Computed values

1. LiMgBN2 in No. 119: HSE06 calculated least direct gap 4.72 eV
2. ordered SiTe0.5Se1.5 in No. 102: HSE06 calculated least direct gap 1.45 eV
3. RbTaTeO6 in No. 74: HSE06 calculated least direct gap 4.68 eV, density 6.01 g/cm³, energy above competing phases -92 meV/atom
4. CuPS3 in No. 136: HSE06 calculated least direct gap 2.52 eV, density 2.87 g/cm³, energy above competing phases -7 meV/atom; vs measured: band gap = 2.2 eV (298 K, UV-vis diffuse reflectance)
5. Ga2SiO5 in No. 12: HSE06 calculated least direct gap 4.69 eV, density 4.27 g/cm³
6. InGaO2(OH)2 in P21/m: HSE06+D3 calculated least direct gap 4.48 eV, calculated band gap with spin-orbit coupling 4.46 eV, density 5.70 g/cm³, energy above competing phases 22 meV/atom
7. Na3GaSiO5 in Pna21: HSE06 calculated least direct gap 4.80 eV, calculated band gap with spin-orbit coupling 4.70 eV
8. Ni11Fe2O14 in P-1: HSE06 calculated least direct gap 3.31 eV, density 6.41 g/cm³, energy above competing phases 35 meV/atom